## CaNiO (P42/mmc), on the lattice of CaNiN
PBEsol results
K0: 107 GPa

## tetragonal TiAlTa₂O₈ (I4̄), on the lattice of YAlTa2O8
r²SCAN results
remark: doubtful
average electron effective mass: 2.30 m_e

## tetragonal RbO₄Cl (P4₂/nmc), on the lattice of CsO4Cl
PBE0@PBE results
theoretical band gap: 8.05 eV

## triclinic As₄SeO₇ (P1̄)
rev-vdW-DF2 results
theoretical min. direct gap: 2.123 eV

## cubic VPt (Pm3̄m)
r²SCAN results
V/N: 15.1 Å³/atom
lab value: VPt (P4/mmm): volume 14.08 Å³/atom (diffraction)

## tetragonal Ti₄CuRh (P4/mmm)
SevenNet-0 (machine-learned potential) results
stiffness matrix element C44: 30.25 GPa
Poisson's ratio (Voigt–Reuss–Hill average): 0.407
aggregate compressional wave velocity VP: 5.279 km/s
transverse acoustic velocity vT in polycrystalline form: 2.086 km/s
Debye temperature ΘD from the average sound velocity: 281.4 K

## trigonal In₂Al₄P₃Sb₃ (P3m1), -1% biaxial strain in the (0001) plane
PBEsol results
E_strain: 2.347 meV/atom
direction-averaged in-plane stress σip (positive for tension): -1.269 GPa

## DyCu3B2 (P6/mmm)
PBEsol+U results
spin polarisation of the electronic states near the Fermi level: 5.38 %
largest atomic spin magnetic moment: 5.072 μB

## rhombohedral Ga₂Al₃P₅ (R3m)
PBEsol results
average electron effective mass: 0.34 m_e

## Au2HgSiS3Se (Cm)
r²SCAN results
V/N: 23.9 Å³/atom

## tetragonal Li₂CN₂ (lithium cyanamide) (I4/mmm)
PBEsol results
static k value: 5.2

## orthorhombic Ti₂W₂Co₂NiPt (Cmmm), -0.5% biaxial strain in the (001) plane
SevenNet-0 (machine-learned potential) results
E_strain: 0.671 meV/atom
direction-averaged in-plane stress σip (positive for tension): -1.614 GPa

## tetragonal Ba₂FeTaO₆ (barium iron tantalate) (P4/mmm), on the lattice of Sr2FeTaO6
TPSS results
average DOS within approximately ±0.2 eV of the Fermi level: 0.243 states/eV per atom
spin polarisation of the electronic states near the Fermi level: -47.52 %
largest atomic spin magnetic moment: 3.333 μB

## Cd2Pb3Sn3S8 (Pmm2), +1% uniaxial strain along [100]
r²SCAN results
V/N: 24.5 Å³/atom

## tetragonal Hf₅Ru₃ (P4/mmm), on the lattice of Ti5Ru3
LDA results
average DOS within approximately ±0.2 eV of the Fermi level: 0.555 states/eV per atom

## orthorhombic Ti₄PtCu₃ (Pmm2)
r²SCAN results
V/N: 14.6 Å³/atom